First-principles data

Q: What does DFT-PBEsol give for orthorhombic InAl₅PAs₅ (Pmm2, No. 25)?
A: The atomic volume is 23 Å³ per atom.

Task: estimate the rSCAN result for cubic WC (P2₁3, No. 198).
Answer: DOS within ~0.2 eV of E_F 0.442 states/eV per atom and E − E(P4/nmm) 541.6 meV per atom

Task: estimate the HSE06+D3(BJ) result for monoclinic C₃₀H₁₀F₆N₂O₄S₂ (P2₁/c, No. 14).
Answer: softest optical mode frequency at q = 0 (negative if unstable) 25.09 cm^-1

Q: What does DFT-PBEsol give for monoclinic C₁₂H₃₀I₄N₂ (C2/m, No. 12) (remark: doubtful)?
A: The effective mass of electrons is 2.09 m₀.

Task: estimate the DFT-HSE06 result for orthorhombic Sr₃VN₃ (Cmcm, No. 63).
Answer: theoretical E_g^dir 2.229 eV

Task: estimate the TPSSh result for MgHg2Zn2Se5 (I-4m2).
Answer: theoretical E_gap 1.2 eV

Task: estimate the PET-OMAD-S (machine-learned potential) result for hexagonal ordered CsZnSb₀.₅P₀.₅ (P6̄m2, No. 187) (50% unlike-species pairs, P6̄m2 ordering).
Answer: ΔH_f -0.4 eV/atom

Task: estimate the HSE06@PBE result for a two-dimensional crystal of SnS₂ (biaxial strain ε_∥ = +2%).
Answer: theoretical E_gap 2.5 eV

Q: What does r²SCAN+rVV10 give for graphite (C) (P6₃/mmc, No. 194)?
A: The atomic volume is 9 Å³ per atom.
As measured, C (P63/mmc) has a volume of 8.82 Å³/atom (diffraction).

Q: What does v2-sregTM give for MnRhCoGe (F-43m)?
A: The total magnetic moment per atom is 1.3 μ_B/atom.
In the lab, it shows a saturation moment per atom of 1.225 μB (LiMgPdSn-type (Y-type) cubic Heusler, 5 K, vibrating sample magnetometry up to 50 kOe).

Q: What does DFT-HSE06 give for tetragonal BeGa₂Te₄ (I4̄, No. 82) ((001) plane strained biaxially by +2%, remaining dimensions unchanged)?
A: The theoretical E_gap is 1.7 eV.

Task: estimate the PET-OMat-S (machine-learned potential) result for SrAuZn2Ga (I4mm).
Answer: atomic volume 21 Å³ per atom

Task: estimate the HSE06+D3(BJ) result for trigonal ordered In₀.₂₅Ga₀.₇₅TlSe₂ (P3m1, No. 156) (biaxially strained by -0.5% in the (0001) plane).
Answer: theoretical E_gap 0.6 eV

Q: What does MACE-MPA-0 (machine-learned potential) give for Sr2PtAl (R3m)?
A: The bulk modulus is 24 GPa.

Task: estimate the MS0 result for orthorhombic LaPt₂P (Cmmm, No. 65).
Answer: ΔH_f -1.1 eV/atom

Q: What does GW (G0W0 from r²SCAN) give for SnC2N2Se2 (P-1)?
A: The theoretical E_g^dir is 3.554 eV.

Task: estimate the MACE-MPA-0 (machine-learned potential) result for rhombohedral BiCuO₂ (R3̄m, No. 166).
Answer: ΔH_f -1.0 eV/atom

Q: What does SCAN give for rhombohedral ZnGa₂SnO₆ (R3, No. 146)?
A: The theoretical E_g^dir is 2.530 eV.

Task: estimate the MACE-MPA-0 (machine-learned potential) result for cubic Ti₂Pt₆B (Fm3̄m, No. 225).
Answer: polycrystalline longitudinal sound velocity 3.986 km s⁻¹, transverse elastic wave velocity in the polycrystal 1.432 km s⁻¹ and Debye temperature Θ_D from the average sound velocity 196.9 K

Task: estimate the DFT-HSE06 result for tetragonal ordered Mg₀.₆Hg₀.₄S₀.₆Te₀.₄ (I4̄m2, No. 119).
Answer: mass density 4.959 g/cm³, mean distance to the closest neighbouring atom 2.575 Å, unit-cell parameter a 4.325 Å, cell parameter along the c axis 29.55 Å and mean Mg-site bond distance (CN = 4) 2.579 Å

Q: What does DFT-HSE06 give for cubic Cs₂PbHgCl₆ (Fm3̄m, No. 225)?
A: The theoretical E_g^dir is 3.156 eV and the m_h* (harmonic average over directions) is 0.471 m₀.

Task: estimate the r²SCAN+rVV10 result for rhombohedral Ca₃Sn₂GeF₁₈ (R32, No. 155) (remark: doubtful: it includes the strain energy of another functional's geometry).
Answer: ΔH_f -3.4 eV/atom

Q: What does DFT-r2SCAN give for trigonal SrTiP₂O₈ (P3̄m1, No. 164)?
A: The ΔH_f is -3.0 eV/atom.

Task: estimate the DFT-HSE06 result for triclinic Sn₄SiCGe₄ (P1, No. 1) (biaxially strained by -1% in the (001) plane).
Answer: theoretical E_gap 0.5 eV

Q: What does optB88-vdW give for monoclinic La₂ScAlO₆ (C2/m, No. 12)?
A: The theoretical E_gap is 4.1 eV.

Task: estimate the B3PW91 result for HfNAt (Pmmn).
Answer: theoretical E_g^dir 2.270 eV

Q: What does LAK give for Ba2Au3 (R-3m)?
A: The DOS within ~0.2 eV of E_F is 0.536 states/eV per atom.

Q: What does N12 give for orthorhombic FeCoSi (Pnma, No. 62) ((010) plane strained biaxially by +2.4%, remaining dimensions unchanged)?
A: The total magnetic moment per atom is 0.7 μ_B/atom.

Q: What does SCAN give for Ti4Ru (R-3m)?
A: The DOS within ~0.2 eV of E_F is 0.912 states/eV per atom.

Q: What does PBEsol+DMFT give for Cu2Sb-type MnAlGe (P4/nmm, No. 129) (biaxially strained by -0.75% in the (001) plane)?
A: The theoretical E_gap is 0.0 eV.
When unstrained MnAlGe (P4/nmm) is measured, the band gap is 0 eV (metallic, no gap).

Q: What does r²SCAN+rVV10 give for monoclinic Sr₂PbB₃P₃O₁₅ (C2, No. 5) (+3% uniaxial strain parallel to [100])?
A: The theoretical E_gap is 5.4 eV.

Task: estimate the DFT-PBEsol result for AgIn3P2Te2 (P-4m2).
Answer: ΔH_f -0.2 eV/atom